First-principles data

Zr2CrTiMn2 in Cmcm, orthorhombic was studied in DFT-HSE06, where its calculated electronic band gap equals 0.0 eV.

Zn3Cd3SnGe5As12 in P1, triclinic was studied in DFT-r2SCAN, where its calculated electronic band gap equals 0.2 eV.

Within DFT-HSE06, Pd2AgSb(110) in Fm-3m, cubic (6.8 Å thick layer) is found to have a calculated electronic band gap of 0.0 eV.

Within DFT-HSE06, BeAg2SnTe4(100) in I-42m, tetragonal (12.1 Å thick layer) is found to have a calculated electronic band gap of 1.1 eV.

Within DFT-r2SCAN, Ba2PtSi in R3m, rhombohedral is found to have a calculated electronic band gap of 0.0 eV.

FeZn2 in I4/mmm, tetragonal was studied in PBEsol+DMFT, where its calculated electronic band gap equals 0.0 eV.

Within rVV10, a 2D sheet of Pd5SnTe2 in I4/mmm, tetragonal (2 ML) is found to have a calculated electronic band gap of 0.0 eV.

CdTa2O6 in C2/m was studied in DFT-HSE06, where its calculated electronic band gap equals 5.4 eV.

Within DD-r2SCANH, Te2SeSO8 in Cm, monoclinic is found to have a calculated electronic band gap of 5.0 eV.

As measured, bulk PbHfO3 (perovskite, Pbam) has a band gap of 3.4 eV (optical measurement). Within DFT-PBEsol, lead hafnate(110) in C2/m, monoclinic (7.5 Å thick layer) is found to have a calculated electronic band gap of 2.8 eV.

Within optB88-vdW, a 2D sheet of HfTaSe2Te2 in P2/m, monoclinic (1 monolayer) is found to have a calculated electronic band gap of 0.0 eV.

Within DFT-HSE06, a (0001)-oriented slab of tricopper silicide (~8 Å thick, outermost Cu replaced by Pd) is found to have a calculated electronic band gap of 0.0 eV.

Within DFT (LDA), Cd2HgO3(10-10) in R-3m, rhombohedral (3.9 Å thick layer) is found to have a calculated electronic band gap of 0.0 eV.

Within DFT-HSE06, a (100)-oriented slab of Ba6CaMg (t_film ≈ 10 Å, surface ∥ parent {110}_tet, Li replacing the outermost Ca) is found to have a calculated electronic band gap of 0.0 eV.

Within HSE06+D3(BJ), a 2D sheet of Hf3SnS8 in P2/m, monoclinic (1 monolayer) is found to have a calculated electronic band gap of 1.8 eV.

CaMg5P4 in P-3m1, trigonal was studied in HSE12s, where its calculated electronic band gap equals 1.9 eV.

Experimentally, PtS2 (1T layered, P-3m1) has a band gap of 1.03 eV (few layers, film, 3.8 nm, 77 K, STS). Within HSEsol, a 2D sheet of platinum disulfide in R-3m, rhombohedral (2 ML) is found to have a calculated electronic band gap of 2.1 eV.

HfTa2Mn3(110) in P4/mmm, tetragonal (6.5 Å thick layer) was studied in PBEsol+DMFT, where its calculated electronic band gap equals 0.0 eV.

A (100)-oriented slab of TiTaSi (~11 Å thick, indexed on the ordered crystal's axes, outermost Ti replaced by Hf) was studied in MS0, where its calculated electronic band gap equals 0.0 eV.

Within DFT-PBEsol, In2Ga3PSb4(11-20) in R3m, rhombohedral (6.5 Å thick layer) is found to have a calculated electronic band gap of 0.2 eV.

The (10-10) surface of Ta2IrAl3 in P63/mmc (13.3 Å film) was studied in HSEsol+SOC, where its calculated electronic band gap equals 0.0 eV.

Within DFT-HSE06, La3Ga2Ge4 in C2/m, monoclinic is found to have a calculated electronic band gap of 0.0 eV.

Within HSE12s, Co4PtNi8 in C2/m, monoclinic is found to have a calculated electronic band gap of 0.0 eV.

Measurements on bulk Cu5Sn (phase not stated) find a band gap of 0 eV (metallic, no gap). The (100) surface of Cu5Sn in Cmmm (7.6 Å film) was studied in DFT-HSE06, where its calculated electronic band gap equals 0.0 eV.

Within PBEsol0, Ba2TiSnO6 in Fm-3m, cubic is found to have a calculated electronic band gap of 5.3 eV.

Cd2Zn4STe2Se3 in Cm was studied in revPBE0, where its calculated electronic band gap equals 2.5 eV.

Experiment gives bulk Ni3In (P63/mmc) a band gap of 0 eV (a metal, no gap). Ni3In(311) in Pm-3m, cubic (6.7 Å thick layer) was studied in DFT-PBEsol, where its calculated electronic band gap equals 0.0 eV.

Within HSE12, the (001) surface of BaTeSe2 in C2/c (14.4 Å film) is found to have a calculated electronic band gap of 1.5 eV.

Within WC, WNi2(10-10) in P6/mmm, hexagonal (7.0 Å thick layer) is found to have a calculated electronic band gap of 0.0 eV.

Hf3Zr6Ti3Fe2Se4 in P31m, trigonal was studied in HSEsol, where its calculated electronic band gap equals 0.0 eV.

Sr2Ag2NiO2Se2(100) in I4/mmm, tetragonal (7.9 Å thick layer) was studied in HISS (remark: doubtful), where its calculated electronic band gap equals 1.0 eV.

Within DFT-HSE06, nickel stannate(10-11) in R-3, rhombohedral (8.6 Å thick layer) is found to have a calculated electronic band gap of 2.6 eV.